Sr8LaMn in P-3m1
functional: DFT-r2SCAN
formation energy from the elements: 0.01 eV per atom

monoclinic AuAsO4 in #15
functional: r2SCANh
formation energy from the elements: -0.79 eV per atom

tetragonal NaMn4O8 in #87
functional: DFT-r2SCAN
formation energy from the elements: -2.04 eV per atom

cubic Cu4GeO8 in #216
functional: DFT-r2SCAN
formation energy from the elements: -0.79 eV per atom

trigonal Cs2SeBr6 in #164
functional: optB86b-vdW
formation energy from the elements: -0.99 eV per atom

tetragonal Eu4Sb2O in #139
functional: r2SCAN+rVV10
formation energy from the elements: -1.84 eV per atom

monoclinic Au4In in #11
functional: DFT-r2SCAN
formation energy from the elements: -0.11 eV per atom

Gd2FeCoI in P63/mmc
functional: DFT-r2SCAN
formation energy from the elements: -0.54 eV per atom

monoclinic Li3BN2 in #12
functional: r2SCANh
formation energy from the elements: -0.94 eV per atom
measured: Li3BN2 (P42/mnm): formation enthalpy = -534.5 kJ/mol (high-temperature oxide melt drop solution calorimetry)

monoclinic CuTaF8 in #12
functional: DFT-r2SCAN
formation energy from the elements: -2.62 eV per atom

inverse perovskite Lu3InN
functional: DFT-r2SCAN
formation energy from the elements: -1.14 eV per atom

CaMgPt2 in Fm-3m
functional: DFT-r2SCAN
formation energy from the elements: -0.79 eV per atom

Na8Fe2Bi7As2 in I4/mmm
functional: DFT-r2SCAN
formation energy from the elements: -0.34 eV per atom

monoclinic Ca3AlN3 in #12
functional: DFT-PBE
formation energy from the elements: -0.96 eV per atom

rhombohedral RbBiF6 in #148
functional: PBE0
formation energy from the elements: -2.27 eV per atom

Li3Ni4RuO8 in R-3m
functional: DFT-r2SCAN
formation energy from the elements: -1.43 eV per atom

ScCoSi in P-62m
functional: DFT-r2SCAN
formation energy from the elements: -0.61 eV per atom

orthorhombic Sn2(BF4)F3 in #46
functional: r2SCAN+rVV10
formation energy from the elements: -2.73 eV per atom

monoclinic Ra2LaBiO6 in #12
functional: DFT-HSE06
formation energy from the elements: -2.33 eV per atom

tetragonal Gd2Ru5Ga9 in #139
functional: DFT-r2SCAN
formation energy from the elements: -0.55 eV per atom

monoclinic EuNbO4 in #13
functional: DFT-r2SCAN
formation energy from the elements: -3.04 eV per atom

monoclinic CsScTi2O6 in #12
functional: r2SCAN+rVV10
formation energy from the elements: -3.36 eV per atom

cubic Li2MgV3O8 in #212
functional: DFT-r2SCAN
formation energy from the elements: -2.62 eV per atom

orthorhombic Ge3N4 in #65
functional: DFT-r2SCAN
formation energy from the elements: 0.07 eV per atom
measured: Ge3N4 (phase not stated): formation enthalpy = -0.0967 eV/atom (298 K)

infinite-layer EuNiO2
functional: DFT-r2SCAN
formation energy from the elements: -2.21 eV per atom

Si3B3O9(BO3) in P1
functional: DFT-PBE
formation energy from the elements: -2.54 eV per atom

triclinic Lu5YCr2O12 in #1
functional: r2SCAN+U
formation energy from the elements: -3.56 eV per atom

monoclinic V3Tc2F15 in #5
functional: r2SCAN+U
formation energy from the elements: -2.79 eV per atom

hexagonal NaNi3BAs in #191
functional: DFT-r2SCAN
formation energy from the elements: -0.26 eV per atom

monoclinic SrLaNbVO6 in #7
functional: DFT-HSE06
formation energy from the elements: -3.10 eV per atom

hexagonal Ba2CrRuO6 in #186
functional: r2SCAN+U
formation energy from the elements: -2.46 eV per atom

KBO2 in I-42d
functional: DFT-r2SCAN
formation energy from the elements: -2.25 eV per atom
measured: KBO2 (R-3c): formation enthalpy = -981.6 kJ/mol (298.15 K)